{"compound": "Sr2NbTiO6", "space_group": "P4/mmm, no. 123", "system": "(001) biaxial strain, ε∥ = +4.5%, ε⊥ = 0", "method": "DFT-PBEsol", "⟨dNN⟩ [Å]": 2.171, "minimum first-shell distance around O [Å]": 1.969, "first-shell O bond distance (max.) [Å]": 2.069}
{"compound": "In3GaSe2S2", "space_group": "P3m1, no. 156", "system": "-1% isotropic strain within the (0001) plane", "method": "PET-OMat-S+D3(BJ) (machine-learned potential)", "E(ε) − E(0) [meV/atom]": 1.478, "average in-plane stress (tensile positive) [GPa]": -0.909}
{"compound": "Be2GaN2Cl", "space_group": "P-6m2, no. 187", "method": "DFT-PBE", "average electron effective mass [mₑ]": 0.67}
{"compound": "KNaTe", "space_group": "Pnma, no. 62", "system": "constrained to the KNaSe lattice", "method": "GLLB-SC", "calculated band gap [eV]": 5.28}
{"compound": "arsenic triselenide (As2Se3)", "system": "2D form, uniaxial strain εxx = +1.6%, x ∥ shortest lattice vector", "method": "DFT-PBEsol", "a [Å]": 4.216, "lattice constant b [Å]": 11.96, "⟨dNN⟩ [Å]": 2.395, "geometric thickness (center to center of the outermost atoms) [Å]": 2.917, "minimum first-shell distance around As [Å]": 2.380, "first-shell As bond distance (max.) [Å]": 2.455}
{"compound": "InAlSe3", "space_group": "P63/mmc", "method": "PET-OMAD-S (machine-learned potential)", "mean atomic volume [Å³ per atom]": 24.0}
{"compound": "WMoSe4", "system": "2D form, isotropic in-plane strain of +4%", "method": "HSE03", "E_vac − E_CBM [eV]": 4.34}
{"compound": "CHf2O6", "space_group": "C2", "method": "DFT-PBEsol", "mean Hf-site bond distance (CN = 4) [Å]": 1.996}
{"compound": "CdSnCuO3", "space_group": "Pmm2, no. 25", "method": "DFT-PBE", "mean atomic volume [Å³ per atom]": 18.2}
{"compound": "cubic SrF2", "space_group": "Fm-3m", "method": "DFT-HSE06", "calculated band gap [eV]": 8.86}
{"compound": "CdZnSSe", "space_group": "Pmm2, no. 25", "system": "-1.6% uniaxial deformation along [001]", "method": "DFT-PBE", "remark": "without LO-TO splitting", "highest Γ-point phonon frequency [cm^-1]": 254}
{"compound": "silica (SiO2)", "space_group": "P6222, no. 180", "measured": "SiO2 (P42/mnm): optical gap = 8.75 eV (single crystal, 290 K, optical absorption threshold)", "method": "GLLB-SC", "calculated smallest valence-to-conduction band gap at the same k-point [eV]": 9.982}